magnesium cadmium zinc oxide (MgCdZn2O4) (Amm2), [010] axis strained uniaxially by +1.6%
functional: DFT-PBEsol
remark: without LO-TO splitting
highest phonon wavenumber at q = 0 (without LO–TO splitting): 577 cm^-1

rock salt SnSb (Fm-3m), [001] axis strained uniaxially by +1%
functional: MACE-MPA-0 (machine-learned potential)
remark: without LO-TO splitting
highest phonon wavenumber at q = 0 (without LO–TO splitting): 60 cm^-1

inverse perovskite Sc3InN, -3% biaxial strain parallel to (001)
functional: DFT-PBE
remark: without LO-TO splitting
highest phonon wavenumber at q = 0 (without LO–TO splitting): 536 cm^-1

InBPSb (R3m)
functional: DFT-PBEsol
remark: without LO-TO splitting
highest phonon wavenumber at q = 0 (without LO–TO splitting): 681 cm^-1

ordered Ge0.75Si0.25O2 (R-3), +1.2% biaxial strain parallel to (0001)
functional: DFT-PBEsol
remark: without LO-TO splitting
highest phonon wavenumber at q = 0 (without LO–TO splitting): 723 cm^-1

titanium iron palladium silicide (TiFePdSi2) (I-4m2)
functional: PET-OMat-S (machine-learned potential)
remark: without LO-TO splitting
highest phonon wavenumber at q = 0 (without LO–TO splitting): 540 cm^-1

hexagonal graphite (C), +3% biaxial strain parallel to (0001), zero out-of-plane strain
functional: DFT (LDA)
remark: without LO-TO splitting
highest phonon wavenumber at q = 0 (without LO–TO splitting): 1414 cm^-1
expt.: unstrained C (graphite, P63/mmc): highest zone-centre phonon 1587 cm⁻¹ (single crystal, E1u mode, infrared-active)

Nb2SeS (P-6m2)
functional: DFT-PBE
remark: without LO-TO splitting
highest phonon wavenumber at q = 0 (without LO–TO splitting): 328 cm^-1

ordered W0.5Mo0.5S2, freestanding sheet, strained +1% along both in-plane axes
functional: DFT-PBEsol
remark: without LO-TO splitting
highest phonon wavenumber at q = 0 (without LO–TO splitting): 455 cm^-1

Hg-Sn compound Hg2Sn (Fm-3m)
functional: DFT-PBEsol
remark: without LO-TO splitting
highest phonon wavenumber at q = 0 (without LO–TO splitting): 90 cm^-1

Be-Pd compound BePd (Pm-3m), with the lattice vectors of BeNi
functional: DFT-PBE
remark: without LO-TO splitting
highest phonon wavenumber at q = 0 (without LO–TO splitting): 560 cm^-1

WSSe, freestanding sheet, strained +1.5% along both in-plane axes
functional: WC
remark: without LO-TO splitting
highest phonon wavenumber at q = 0 (without LO–TO splitting): 407 cm^-1

ZrTiCo2Sb2 (P-4m2)
functional: DFT (r2SCAN)
remark: without LO-TO splitting
highest phonon wavenumber at q = 0 (without LO–TO splitting): 265 cm^-1

Na4BN2Cl (P4/mmm)
functional: DFT-PBEsol
remark: without LO-TO splitting
highest phonon wavenumber at q = 0 (without LO–TO splitting): 1629 cm^-1

ordered Ta0.25Nb0.75P (C2), +1.5% biaxial strain parallel to (001)
functional: DFT-PBEsol
remark: without LO-TO splitting
highest phonon wavenumber at q = 0 (without LO–TO splitting): 399 cm^-1

TaSbO5 (I4mm)
functional: DFT-PBE
remark: without LO-TO splitting
highest phonon wavenumber at q = 0 (without LO–TO splitting): 944 cm^-1

cobalt zirconium nickel silicide (CoZrNi2Si4) (Pm)
functional: SevenNet-l3i5 (machine-learned potential)
remark: doubtful: it relaxed to a cell whose proportions differ from the given one's by over 8%; without LO-TO splitting
highest phonon wavenumber at q = 0 (without LO–TO splitting): 494 cm^-1

hafnium platinum selenide (HfPtSe4), freestanding sheet
functional: DFT-PBEsol
remark: without LO-TO splitting
highest phonon wavenumber at q = 0 (without LO–TO splitting): 231 cm^-1

GeSb2Se4 (I-4m2)
functional: SevenNet-l3i5 (machine-learned potential)
remark: without LO-TO splitting
highest phonon wavenumber at q = 0 (without LO–TO splitting): 144 cm^-1

iridium platinum cobalt silicide (Ir2PtCoSi4) (Pm)
functional: MACE-MPA-0 (machine-learned potential)
remark: without LO-TO splitting
highest phonon wavenumber at q = 0 (without LO–TO splitting): 425 cm^-1

Mg3PCl3 (Pm-3m)
functional: PET-OMat-S (machine-learned potential)
remark: without LO-TO splitting
highest phonon wavenumber at q = 0 (without LO–TO splitting): 320 cm^-1

zinc tin oxide (Zn2SnO4) (Pbam)
functional: DFT-PBE
remark: without LO-TO splitting
highest phonon wavenumber at q = 0 (without LO–TO splitting): 637 cm^-1
expt.: Zn2SnO4 (inverse spinel, Fd-3m): highest zone-centre phonon 667 cm⁻¹ (ceramic, 300 K, Raman spectroscopy)

C40 CrSi2, [0001] axis strained uniaxially by -1.2%
functional: DFT (r2SCAN)
remark: without LO-TO splitting
highest phonon wavenumber at q = 0 (without LO–TO splitting): 502 cm^-1
expt.: CrSi2 (P6222): highest zone-centre phonon 456 cm⁻¹ (the highest Raman-active mode, at 295 K, by Raman spectroscopy, on a single crystal)

yttrium palladium bismuth antimonide (Y2Pd2BiSb) (R3m)
functional: PET-OMat-S (machine-learned potential)
remark: without LO-TO splitting
highest phonon wavenumber at q = 0 (without LO–TO splitting): 174 cm^-1